DFT results

CoInSn [P4/mbm], 1/1 SL by MACE-MPA-0 (machine-learned potential) => formation energy -0.05 eV/atom
Ta3Nb3Pt2 [R32], 1 + 1 superlattice by HSE (remark: doubtful: it includes the strain energy of another functional's geometry) => formation energy -0.52 eV/atom
SrNiCu<sub>2</sub> [R3m] by GGA-PBEsol => formation energy -0.03 eV/atom
ordered Ba<sub>0.5</sub>Sr<sub>0.5</sub>AuSi [P-6m2], 1/1 SL by MS-PBEl (remark: doubtful: it includes the strain energy of another functional's geometry) => formation energy -0.61 eV/atom
ordered Hf<sub>3</sub>Sn<sub>0.5</sub>Ge<sub>0.5</sub>N [Amm2], 1/1 SL by PET-OMat-S (machine-learned potential) => formation energy -1.03 eV/atom
ScLuH2Br4 [P-6m2, No. 187], superlattice with a 1 + 1 repeat by r2SCAN+D3(BJ) => formation energy -1.74 eV/atom
VPdPt [Pmmn], 2/2 SL by PET-MAD-S 1.6 (machine-learned potential) => formation energy -0.45 eV/atom
TaNbCr4 [F-43m] by r²SCAN => formation energy 0.11 eV/atom
CdTiO<sub>3</sub> (cadmium metatitanate) [R3c] by MACE-MPA-0+D3(BJ) (machine-learned potential) => formation energy -2.43 eV/atom [measured: CdTiO3 (R-3): formation enthalpy = -1231 kJ/mol (298 K, Barin's thermochemical tables)]
ordered Ba<sub>0.25</sub>Sr<sub>0.75</sub>InAs [I4mm] by GGA-PBEsol => formation energy -0.70 eV/atom
ordered HgSn<sub>0.5</sub>Ge<sub>0.5</sub>AsP [C2], 1/1 SL by MACE-MPA-0 (machine-learned potential) => formation energy 0.04 eV/atom
CdTi<sub>2</sub>Si [R-3m] by r²SCAN => formation energy -0.11 eV/atom
ordered KAlSe<sub>0.5</sub>S<sub>1.5</sub> [Cm] by LDA (remark: doubtful: it includes the strain energy of another functional's geometry) => formation energy -1.35 eV/atom
TiTaWCo [F-43m] by HSE => formation energy 0.00 eV/atom
FrCdAs [P-6m2] by HSE => formation energy -0.42 eV/atom
Al3BiTe2 [I4/mmm] by BLYP (remark: doubtful: it includes the strain energy of another functional's geometry) => formation energy -0.12 eV/atom
CuGeAsTe [R3m] by RPA@r2SCAN => formation energy -0.03 eV/atom
Ni5CuIn2 [R-3m] by r²SCAN => formation energy -0.02 eV/atom
Ga<sub>2</sub>VPO<sub>8</sub> [P-4], 2/2 SL by MS0 (remark: doubtful: it includes the strain energy of another functional's geometry) => formation energy -2.26 eV/atom
K2AlInSb2 [P21/m], 4 + 4 superlattice by r²SCAN => formation energy -0.46 eV/atom
SrLaCo [Cmcm] by GGA-PBEsol => formation energy 0.02 eV/atom
V<sub>10</sub>PtRh [Pmma], 2/2 SL by PET-OMat-S (machine-learned potential) => formation energy -0.25 eV/atom
ordered RbSr<sub>0.5</sub>Ca<sub>0.5</sub>As<sub>0.5</sub>P<sub>0.5</sub> [Pm], 2/2 SL by r²SCAN => formation energy -0.95 eV/atom
ordered Ba<sub>0.5</sub>Sr<sub>0.5</sub>Cu<sub>3</sub>Si [P2<sub>1</sub>/m], 2/2 SL by HSE => formation energy -0.19 eV/atom